Computed values

DFT-PBEsol predicts that Al₃Ni₂ [Immm] (remark: without LO-TO splitting) has a top zone-centre optical mode of 367 cm^-1. GFN1-xTB (tight binding) gives B4N2PAs [P3m1] (+0.75% shear strain between [11-20] and [0001]) (remark: without LO-TO splitting) a top zone-centre optical mode of 965 cm^-1. DFT-PBEsol gives TiPdNi₂Ge₂ [P4mm] (remark: without LO-TO splitting) a top zone-centre optical mode of 294 cm^-1. MACE-MPA-0 (machine-learned potential) gives Ca₄Al₆O₁₃ [I4̄3m] (remark: without LO-TO splitting) a top zone-centre optical mode of 820 cm^-1. PET-OMat-S+D3(BJ) (machine-learned potential) gives PtSe₂Cl₆ [P1̄] (remark: without LO-TO splitting) a top zone-centre optical mode of 380 cm^-1. CHGNet 0.3.0 (machine-learned potential) predicts that Ti₄Cr [I4/m] (+3% equibiaxial strain in (001)) (remark: without LO-TO splitting) has a top zone-centre optical mode of 185 cm^-1. DFT-PBEsol gives RbAg2RhF6 [R-3] (+1.6% biaxial strain in the (11-20) plane) (remark: without LO-TO splitting) a top zone-centre optical mode of 497 cm^-1. PET-OMat-S (machine-learned potential) gives Ba₂MgTeO₆ [Fm3̄m] (remark: without LO-TO splitting) a top zone-centre optical mode of 677 cm^-1. In the lab, Ba2MgTeO6 (Fm-3m) shows a highest zone-centre phonon of 724 cm⁻¹ (powder, Raman). DFT-PBEsol gives MgGaAlSeSTe2 [P1] (+1.5% biaxial strain in the (010) plane, other dimensions held) (remark: without LO-TO splitting) a top zone-centre optical mode of 389 cm^-1. HSE06+D3 predicts that PtN₂O₂ [R3̄m] (under an applied pressure of 1 GPa) (remark: without LO-TO splitting) has a top zone-centre optical mode of 2569 cm^-1. DFT-PBEsol predicts that LaPdInGa2 [I-4m2] (on the lattice of LaPdHgGa2) (remark: without LO-TO splitting) has a top zone-centre optical mode of 254 cm^-1. DFT (r2SCAN) predicts that InAl₇As₅Sb₃ [R3m] (remark: without LO-TO splitting) has a top zone-centre optical mode of 379 cm^-1. SevenNet-l3i5 (machine-learned potential) predicts that B2 CoGa (remark: without LO-TO splitting) has a top zone-centre optical mode of 239 cm^-1. hybrid DFT (HSE06) gives AlB2-type ZrB₂ (sheared by +4.5% between the [0001] and [11̄00] axes) (remark: without LO-TO splitting) a top zone-centre optical mode of 804 cm^-1. DFT-PBEsol predicts that MgHgZn₂S₄ [R3m] (+1.2% equibiaxial strain in (0001)) (remark: without LO-TO splitting) has a top zone-centre optical mode of 370 cm^-1. DFT-PBEsol gives ordered Sn₀.₁₂₅Si₀.₈₇₅ [Amm2] (remark: without LO-TO splitting) a top zone-centre optical mode of 484 cm^-1.